## Au7Mn2 [P-31m]
SevenNet-l3i5 (machine-learned potential) results
remark: not the ground state
Hill shear modulus: 11.66 GPa
Young's modulus E in the Hill approximation: 33.71 GPa
elastic tensor component C11: 104.9 GPa
elastic tensor component C12: 86.88 GPa
elastic tensor component C13: 108.4 GPa
elastic tensor component C33: 187.1 GPa

## La2RhPt3Sn4 [P-4m2]
DFT (PBEsol) results
atomic volume: 22.0 Å³/atom

## Ca2PtO4 [Cmmm]
HSE06 hybrid DFT results
remark: doubtful
hole conductivity effective mass (directional harmonic mean): 1.685 m_e

## Ta3Mn8Zn [P3m1]
rev-vdW-DF2 results
density of states within about 0.4 eV of the Fermi energy: 1.172 states/eV per atom
degree of spin polarisation around EF: 0.81 %
largest local magnetic moment (spin contribution): 0.378 Bohr magnetons

## LuCu6N8 [Fm-3m], on the lattice of LuCu6O8
SevenNet-l3i5 (machine-learned potential) results
Hill shear modulus: 12.78 GPa
Young's modulus E in the Hill approximation: 37.23 GPa
elastic tensor component C11: 149.3 GPa
elastic tensor component C12: 139.3 GPa
elastic tensor component C44: 23.41 GPa
ν_VRH: 0.457

## Zr3SnSe2Te6 [P2/m]
mBEEF results
density of states within about 0.4 eV of the Fermi energy: 0.334 states/eV per atom

## Sc4CAs2 [I4/mmm]
DFT (PBEsol) results
density of states within about 0.2 eV of the Fermi energy: 0.840 states/eV per atom
Hill shear modulus: 53.71 GPa
Young's modulus E in the Hill approximation: 136.3 GPa
elastic tensor component C11: 210.3 GPa
elastic tensor component C12: 18.40 GPa
elastic tensor component C13: 51.72 GPa

## LaMoO4 [C2/c]
r2SCAN meta-GGA results
atomic volume: 13.7 Å³/atom

## ZrMo2O8 [C2/m]
HSE06+BSE results
binding energy of the lowest zero-momentum exciton: 0.886 eV
spectral position of the lowest-energy bright exciton: 3.641 eV
n_BSE(589 nm): 2.255

## Pb4SnS2Se3 [R-3m], +2% biaxial strain parallel to (0001)
r2SCAN meta-GGA results
strain perpendicular to the (0001) plane: -2.075 %

## TiPdSi [P-62m]
r2SCAN meta-GGA results
density of states within about 0.2 eV of the Fermi energy: 0.518 states/eV per atom
Hill shear modulus: 87.08 GPa
Young's modulus E in the Hill approximation: 224.4 GPa
relative energy E_rel (reference: Pnma structure): 36.01 meV per atom
ν_VRH: 0.289
polycrystalline longitudinal sound velocity: 6.547 km/s

## Ga7N6Sb [R3m]
PET-OMat-S (machine-learned potential) results
elastic tensor component C11: 227.3 GPa
elastic tensor component C12: 83.22 GPa
elastic tensor component C13: 2.97 GPa
elastic tensor component C33: 32.85 GPa
elastic tensor component C44: -0.72 GPa

## Sc2MnMoO6 [R3]
PET-OMat-S (machine-learned potential) results
atomic volume: 12.1 Å³/atom

## H2HgF4 [C2/m]
rev-vdW-DF2 results
effective mass of electrons: 0.67 m_e

## MoCu3Se4 [P-43m]
PET-OMat-S (machine-learned potential) results
minimum optical phonon frequency ω_min at the Γ point (imaginary modes negative): 73.81 cm^-1

## VCd3 [Pm-3m], -1% uniaxial strain along [110]
DFT (PBEsol) results
remark: not the ground state; doubtful: the cells may be in different spin or electronic states, so their differences needn't come from the stated change
density of states within about 0.2 eV of the Fermi energy: 0.647 states/eV per atom
average Fermi velocity: 3.024 10⁵ m/s
largest local magnetic moment (spin contribution): 0.001 Bohr magnetons
strain energy: -12.38 meV per atom
axial stress under uniaxial loading (tensile positive): -0.155 GPa

## anatase TiO2 [I41/amd], -1% uniaxial strain along [100]
r2SCAN meta-GGA results
remark: doubtful: two programs disagree under PBEsol
R at 589 nm: 20.18 %
extinction coefficient at 193 nm: 1.043

## ScMn3S4 [R-3m]
SevenNet-l3i5 (machine-learned potential) results
formation energy from the elements: -0.87 eV atom⁻¹

## NaCu2VS4 [P-42m]
SCAN results
effective mass of electrons: 2.96 m_e

## C7H13ClN2O5 [P21/c], under +2.4% shear between [001] and [010]
r²SCAN+D3(BJ) results
calculated direct band gap: 4.734 eV

## Rh3Pt5 [I-4m2]
PET-OMAD-S (machine-learned potential) results
Hill shear modulus: 105.6 GPa
Young's modulus E in the Hill approximation: 280.1 GPa
elastic tensor component C11: 379.3 GPa
elastic tensor component C12: 214.3 GPa
elastic tensor component C13: 211.6 GPa
elastic tensor component C33: 377.7 GPa

## Pd8Sn3 [C2/m], +4.5% [100] uniaxial strain, lateral dimensions fixed
HSE06 hybrid DFT results
remark: doubtful: the average over energy may be far from the value at the Fermi level itself, and can even change the other way
density of states within about 0.4 eV of the Fermi energy: 0.318 states/eV per atom

## vanadium disilicide (VSi2) [I4/mmm]
MACE-MPA-0 (machine-learned potential) results
atomic volume: 12.7 Å³/atom
measured: VSi2 (P6422): volume 12.82 Å³/atom (diffraction)

## Hg3ZnSe2Te2 [Pmm2]
DFT (PBEsol) results
Hill shear modulus: 15.93 GPa
Young's modulus E in the Hill approximation: 43.06 GPa
ν_VRH: 0.351
polycrystalline longitudinal sound velocity: 3.040 km/s
polycrystalline transverse sound velocity: 1.456 km/s
ΘD (elastic): 157.2 K